* fluorite-type PtGa2 (space group Fm-3m): DFT-PBEsol cell volume per atom 17.3 Å3/atom; vs measured: volume 17.21 Å³/atom (diffraction)
* LiSbSe2 (space group I4_1/amd, no. 141), -1.5% biaxial strain in the (100) plane: PET-OMat-S+D3(BJ) (machine-learned potential) cell volume per atom 21.4 Å3/atom